Simulation summary

MgPbO2 (No. 99); rev-vdW-DF2 (remark: doubtful); lattice constant c 4.392 Å
PrCuO2 (No. 166), uniaxial strain ε = +2% along [1-100]; PBE; lattice constant c 17.05 Å; density 5.610 g/cm³; mean distance to the nearest neighbour 1.964 Å; shortest distance from O to its first shell of neighbours 1.822 Å; longest distance from O to its first shell of neighbours 1.822 Å; mean transverse strain -0.571 %; vs measured: unstrained PrCuO2 (delafossite, R-3m): a = 3.752, c = 17.086 Å
TiMo3N4 (P-6m2), -1.6% uniaxial strain along [11-20]; PBEsol; lattice constant c 11.27 Å; density 8.434 g/cm³; mean distance to the nearest neighbour 2.123 Å; shortest distance from Mo to its first shell of neighbours 2.110 Å; longest distance from Mo to its first shell of neighbours 2.216 Å; mean transverse strain 0.360 %
Ni4AgCuSn2 (No. 123), biaxial ε∥ = -3%, (100) plane; PBE (remark: doubtful); lattice constant c 6.164 Å; longest distance from Ni to its first shell of neighbours 3.256 Å
DyPt2Si2 (No. 129); PBEsol (remark: doubtful); lattice constant c 9.763 Å
Ag2CeAs2 (No. 164), biaxial ε∥ = -0.5%, (10-10) plane; PBE; lattice constant c 6.796 Å; density 7.547 g/cm³; mean distance to the nearest neighbour 2.739 Å; shortest distance from As to its first shell of neighbours 2.688 Å; longest distance from As to its first shell of neighbours 2.952 Å; strain normal to the (10-10) plane 0.404 %
TiRhAl2 (R-3m); PBE (remark: doubtful); lattice constant c 25.72 Å
C40 VSi2, uniaxial strain ε = -2.4% along [11-20]; r2SCAN; lattice constant c 6.344 Å; density 4.825 g/cm³; mean distance to the nearest neighbour 2.470 Å; shortest distance from Si to its first shell of neighbours 2.462 Å; longest distance from Si to its first shell of neighbours 2.664 Å; mean transverse strain 0.336 %; vs measured: unstrained VSi2 (C40, P6222): a = 4.572, c = 6.373 Å, density 4.71 g/cm³ (calculated from X-ray cell)
NaBiS2 (No. 141), uniaxial strain ε = -1.2% along [100]; LDA; lattice constant c 11.46 Å; density 5.576 g/cm³; mean distance to the nearest neighbour 2.756 Å; shortest distance from S to its first shell of neighbours 2.756 Å; longest distance from S to its first shell of neighbours 2.954 Å; mean transverse strain 0.190 %
ZrSiO4 (I41/amd), -1.5% biaxial strain in the (100) plane; PBE; lattice constant c 5.934 Å; density 4.631 g/cm³; mean distance to the nearest neighbour 1.710 Å; shortest distance from Si to its first shell of neighbours 1.628 Å; longest distance from Si to its first shell of neighbours 1.629 Å; strain normal to the (100) plane 0.827 %; vs measured: unstrained ZrSiO4 (zircon, I41/amd): c = 5.982 Å (X-ray diffraction), density 4.69 g/cm³ (high type)
KBiZr2O6 (No. 121); r2SCAN (remark: doubtful); lattice constant c 8.394 Å
BaCl2 (No. 164); PBE+D3(BJ) (remark: doubtful); lattice constant c 5.359 Å
Cu2NbN2Br (No. 187), biaxial ε∥ = +1.5%, (10-10) plane; LDA; lattice constant c 9.274 Å; density 7.119 g/cm³; mean distance to the nearest neighbour 2.108 Å; shortest distance from Br to its first shell of neighbours 2.413 Å; longest distance from Br to its first shell of neighbours 2.413 Å; strain normal to the (10-10) plane -1.037 %
ordered Na0.5Li0.5NbO3 (No. 146), biaxial ε∥ = -1.6%, (11-20) plane; PBE; lattice constant c 13.79 Å; density 4.473 g/cm³; mean distance to the nearest neighbour 1.954 Å; shortest distance from Na to its first shell of neighbours 2.302 Å; longest distance from Na to its first shell of neighbours 2.575 Å; strain normal to the (11-20) plane 1.240 %
PbGeBiAs (No. 160), biaxial ε∥ = -0.75%, (10-10) plane; rev-vdW-DF2; lattice constant c 29.66 Å; density 8.148 g/cm³; mean distance to the nearest neighbour 2.667 Å; shortest distance from Ge to its first shell of neighbours 2.442 Å; longest distance from Ge to its first shell of neighbours 2.448 Å; strain normal to the (10-10) plane 0.481 %
epsilon-TaN (No. 189), biaxial ε∥ = -0.75%, (10-10) plane; r2SCAN; lattice constant c 2.891 Å; density 14.32 g/cm³; mean distance to the nearest neighbour 2.078 Å; shortest distance from Ta to its first shell of neighbours 2.036 Å; longest distance from Ta to its first shell of neighbours 2.162 Å; strain normal to the (10-10) plane 0.524 %; vs measured: unstrained TaN (ε, hexagonal, P-62m): a = 5.191, c = 2.906 Å, density 13800 kg/m³
ordered Mg0.25Zn0.75O (No. 160), biaxial ε∥ = -1%, (10-10) plane; PBE; lattice constant c 31.63 Å; density 4.834 g/cm³; mean distance to the nearest neighbour 1.990 Å; shortest distance from Mg to its first shell of neighbours 1.980 Å; longest distance from Mg to its first shell of neighbours 1.984 Å; strain normal to the (10-10) plane 1.021 %
ilmenite CdSnO3 (R-3), +4.5% biaxial strain in the (11-20) plane; PBEsol; lattice constant c 15.67 Å; density 6.772 g/cm³; mean distance to the nearest neighbour 2.104 Å; shortest distance from Cd to its first shell of neighbours 2.228 Å; longest distance from Cd to its first shell of neighbours 2.615 Å; strain normal to the (11-20) plane -4.030 %; vs measured: unstrained CdSnO3 (R-3): a = 5.453, c = 14.96 Å; unstrained CdSnO3 (perovskite type, Pnma): density 7.615 g/cm³ (X-ray cell volume)
ordered Mg0.125Hg0.25Zn0.625Te (No. 156); PBE (remark: doubtful); lattice constant c 29.47 Å
Ba-122 (BaFe2As2); PBE (remark: doubtful); lattice constant c 12.70 Å; vs measured: a = 3.962, c = 13.017 Å (tetragonal ThCr2Si2-type, powder, 297 K, X-ray diffraction)
Ni6BSi2 (P-62m), +0.8% biaxial strain in the (10-10) plane; PBEsol; lattice constant c 2.836 Å; density 7.673 g/cm³; mean distance to the nearest neighbour 2.212 Å; shortest distance from Si to its first shell of neighbours 2.325 Å; longest distance from Si to its first shell of neighbours 2.367 Å; strain normal to the (10-10) plane -0.848 %; vs measured: unstrained Ni6BSi2 (Fe2P type, P-62m): a = 6.105, c = 2.895 Å
LiPtF6 (No. 148); PBEsol; lattice constant c 13.50 Å; density 5.361 g/cm³; mean distance to the nearest neighbour 1.918 Å; vs measured: c = 13.592 Å (single crystal, 100 K, single-crystal X-ray diffraction)
Ta4N5 (I4/m), +2% biaxial strain in the (110) plane; PBEsol; lattice constant c 4.348 Å; density 12.91 g/cm³; mean distance to the nearest neighbour 2.120 Å; shortest distance from N to its first shell of neighbours 2.078 Å; longest distance from N to its first shell of neighbours 2.230 Å; strain normal to the (110) plane -1.209 %; vs measured: unstrained Ta4N5 (tetragonal, I4/m): a = 6.84, c = 4.241 Å
SnCP2H5I3 (No. 38); r2SCAN (remark: doubtful); lattice constant c 10.28 Å
La2O2Se (No. 164), biaxial ε∥ = -0.5%, (10-10) plane; PBEsol; lattice constant c 7.058 Å; density 6.456 g/cm³; mean distance to the nearest neighbour 2.523 Å; shortest distance from Se to its first shell of neighbours 3.090 Å; longest distance from Se to its first shell of neighbours 3.099 Å; strain normal to the (10-10) plane 0.450 %; vs measured: unstrained La2O2Se (P-3m1): a = 4.07, c = 7.124 Å (diffraction)
ordered Mg0.5Cd0.5C6 (No. 191); PBEsol (remark: doubtful); lattice constant c 10.38 Å; mean distance from the Mg site to its 12 nearest neighbours 2.354 Å
wurtzite InSb, uniaxial strain ε = +0.75% along [1-100]; r2SCAN; lattice constant c 7.605 Å; density 5.552 g/cm³; mean distance to the nearest neighbour 2.840 Å; shortest distance from In to its first shell of neighbours 2.840 Å; longest distance from In to its first shell of neighbours 2.848 Å; mean transverse strain -0.174 %; vs measured: InSb (P63mc): a = 4.571, c = 7.522 Å (nanostructure, X-ray diffraction); unstrained InSb (F-43m): density 5.78 g/cm³ (300 K)
LiPrTl2 (No. 166), biaxial ε∥ = -2.4%, (10-10) plane; PBE; lattice constant c 12.67 Å; density 8.958 g/cm³; mean distance to the nearest neighbour 3.147 Å; shortest distance from Li to its first shell of neighbours 3.127 Å; longest distance from Li to its first shell of neighbours 3.390 Å; strain normal to the (10-10) plane 2.225 %
ZrSiC2 (No. 156); r2SCAN (remark: doubtful); lattice constant c 22.45 Å
wurtzite InN (No. 186), biaxial ε∥ = +3%, (10-10) plane; PBEsol; lattice constant c 5.888 Å; density 6.678 g/cm³; mean distance to the nearest neighbour 2.171 Å; shortest distance from N to its first shell of neighbours 2.171 Å; longest distance from N to its first shell of neighbours 2.200 Å; strain normal to the (10-10) plane -2.596 %; vs measured: unstrained InN (wurtzite, P63mc): a = 3.544, c = 5.718 Å, density 6810 kg/m³ (300 K)
Hg4Sb (R-3m); PBEsol (remark: doubtful); lattice constant c 36.24 Å
β-Sn3N4, biaxial ε∥ = -2%, (11-20) plane; PBE; lattice constant c 3.402 Å; density 5.812 g/cm³; mean distance to the nearest neighbour 2.041 Å; shortest distance from Sn to its first shell of neighbours 2.036 Å; longest distance from Sn to its first shell of neighbours 2.077 Å; strain normal to the (11-20) plane 2.089 %; vs measured: unstrained Sn3N4 (γ, spinel, Fd-3m): density 7.42 g/cm³